Calculated properties

Calculations on KHg2 [Imma] (+2.4% [100] uniaxial strain) with DFT-PBE (remark: doubtful) yield an a-axis length of 5.499 Å, a b lattice parameter of 8.166 Å, a lattice parameter c of 9.266 Å, an avg. NN distance rNN of 3.330 Å, a shortest bond length from Hg to its first coordination sphere of 3.169 Å and a distance from mercury to the furthest atom in its first coordination sphere of 3.251 Å. Experimentally, KHg2 (Imma) has a = 5.16, b = 8.1, c = 8.77 Å (diffraction, on the paper's own axes).

With DFT-PBEsol, we obtain for InAlPAs [R3m] (on the lattice of InGaPAs) a calculated lowest direct bandgap of 0.739 eV.